[HSE] Pd3Co [P4/mmm], under biaxial strain of -1% in the (001) plane: total magnetic moment per atom = 0.82 μB/atom; vs measured: unstrained Pd3Co (phase not stated): saturation moment per atom 0.85 μB (extrapolated to 0 K and infinite field, magnetic induction)
[WC] ordered PbS0.2Se0.4Te0.4 [R3m]: theoretical minimum direct band gap = 0.468 eV
[r²SCAN] Pt5Ag3 [Cmmm]: electronic DOS in a window of about ±0.2 eV centered on the Fermi energy = 0.769 states/eV per atom
[rVV10] PtHf3Se8 [P-3m1], under biaxial strain of -1.6% in the (0001) plane: E(ε) − E(0) = 5.604 meV atom⁻¹, mean in-plane stress (negative in compression) = -2.298 GPa
[GGA-PBEsol] CaHfF6 [Fm-3m]: ν_VRH = 0.326
[r2SCAN+D3(BJ)] 2H-WSe2 [P6_3/mmc], under uniaxial strain of -3% in the [0001] direction, other dimensions fixed: E(ε) − E(0) = 3.920 meV atom⁻¹, uniaxial stress (tension positive) = -2.115 GPa
[AM05] Zn4NiSc [P-6m2] (remark: doubtful: it includes the strain energy of another functional's geometry): formation energy per atom = -0.27 eV atom⁻¹
[MACE-MPA-0+D3(BJ) (machine-learned potential)] Ba2P2O7 [C2/m]: volume = 16.9 Å³/atom; vs measured: Ba2P2O7 (Pnma): volume 16.36 Å³/atom (296 K, diffraction)
[GGA-PBEsol] PtCuW2 [P4/mmm]: bulk modulus K = 283 GPa
[HSE] ordered TaSi0.5Ge0.5 [Amm2]: electronic DOS in a window of about ±0.2 eV centered on the Fermi energy = 0.465 states/eV per atom
[PBEsol+DMFT] AuCoBa2N [P4/mmm]: largest long-lived d-shell local moment in the paramagnetic state = 1.153 μ_B, highest instantaneous on-site magnetic moment of the d electrons = 1.829 μ_B, ratio of the quasiparticle effective mass to the band mass = 2.945
[MACE-MPA-0 (machine-learned potential)] ZnO [R3m]: volume = 12.4 Å³/atom; vs measured: ZnO (P63mc): volume 11.80 Å³/atom (diffraction)
[GGA-PBEsol] Ga2CrS4 [P-3m1]: electronic DOS in a window of about ±0.2 eV centered on the Fermi energy = 0.539 states/eV per atom, spin polarisation of the electronic states near the Fermi level = 67.66 %, maximum site-projected spin moment = 3.784 μ_B
[HSE] Mg4CuAg3Sb4 [P-43m] (remark: doubtful: it includes the strain energy of another functional's geometry): enthalpy of mixing ΔH_mix from the F-43m end members MgAgSb and MgCuSb = 1.185 meV atom⁻¹
[HSE] SnAg2BaS4 [I222], -2.4% [010] uniaxial strain: lowest q = 0 optical phonon frequency ν_opt (minus sign if imaginary) = 33.79 cm⁻¹
[HISS] InPd2La [R-3m]: volume = 22.4 Å³/atom; vs measured: InPd2La (P63/mmc): volume 21.84 Å³/atom (293 K, diffraction)
[rVV10] SnSb2S2Te2 [R3m], +0.8% [1-100] uniaxial strain: E(ε) − E(0) = 0.302 meV atom⁻¹, uniaxial stress (tension positive) = 0.408 GPa
[r2SCAN+SOC] ScTe [P6_3/mmc], under biaxial strain of +1.6% in the (0001) plane, other dimensions fixed: electronic DOS in a window of about ±0.2 eV centered on the Fermi energy = 0.630 states/eV per atom, E(ε) − E(0) = 5.682 meV atom⁻¹, mean in-plane stress (negative in compression) = 2.154 GPa
[GGA-PBEsol] CsMgZn3P3 [Pmm2]: volume = 21.5 Å³/atom
[LDA] HfN [P63/mmc]: volume = 11.2 Å³/atom; vs measured: HfN (Fm-3m): volume 11.53 Å³/atom (diffraction)
[r²SCAN] LiAgTe [Cmme]: volume = 27.0 Å³/atom
[HSE] BN [F-43m], +2.4% uniaxial strain along [001]: theoretical minimum direct band gap = 10.33 eV; vs measured: BN (hexagonal (layered), P63/mmc): smallest direct gap 6.42 eV (film, 300 K, photocurrent excitation spectroscopy)
[r2SCAN+SOC] HgSnS2 [P3m1] (remark: doubtful: it relaxed to a cell whose proportions differ from the given one's by over 8%): formation energy per atom = -0.33 eV atom⁻¹
[GGA-PBEsol] Zn3AsBr3 [Pm] (remark: doubtful): average electronic part of the relative permittivity = 5.349, directionally averaged long-wavelength refractive index = 2.313